First-principles data

* δ-MoN (space group #186): MS2 isotropic shear modulus 225 GPa, Young's modulus (isotropic average) 559 GPa, orientation-averaged Poisson's ratio 0.241, stiffness matrix element C11 570 GPa, stiffness matrix element C12 204 GPa, stiffness matrix element C13 238 GPa [observed: shear modulus = 190 GPa (ultrasonic sound velocities)]
* YAB (YAl3(BO3)4) (space group #155): HSE06, Reuss's bound, as under hydrostatic pressure bulk modulus B0 194 GPa
* Br2 Ti1 (space group #164): revPBE (remark: in its own antiferromagnetic order) net magnetization 0.0 Bohr magnetons per atom
* CdCl2-type NiCl2 (space group R-3m): r²SCAN0 (remark: in its own antiferromagnetic order) net magnetization 0.0 Bohr magnetons per atom
* Ca4GdO(BO3)3 (space group Cm): rVV10 isotropic shear modulus 42.0 GPa, Young's modulus (isotropic average) 111 GPa, orientation-averaged Poisson's ratio 0.322, stiffness matrix element C11 167 GPa, stiffness matrix element C12 67.5 GPa, stiffness matrix element C13 82.8 GPa
* Ba3V2O8 (space group R-3m): HSE06+D3 heat of formation -3.0 eV per atom
* sphene (CaTiSiO5) (space group #15): optB88-vdW average volume per atom 12 Å3/atom [observed: volume = 11.49 Å³/atom (diffraction)]
* chalcopyrite CdSiAs2 (space group I-42d): DFT-PBEsol a 5.876 Å, c-axis length 10.959 Å [observed: a = 5.884, c = 10.882 Å (chalcopyrite, 298 K)]
* Au1 I1 (space group #138): OFR2 average volume per atom 32 Å3/atom [observed: volume = 32.48 Å³/atom (diffraction)]
* Cr2 Hg1 S4 (space group #227): r²SCAN+D4 a 10.254 Å [observed: a = 10.237 Å (spinel)]
* Cs1 Cu1 S6 (space group #2): SCAN heat of formation -0.4 eV per atom
* B2 CsAu: HSEsol theoretical band gap 1.1 eV [observed: optical gap = 2.6 eV (optical absorption)]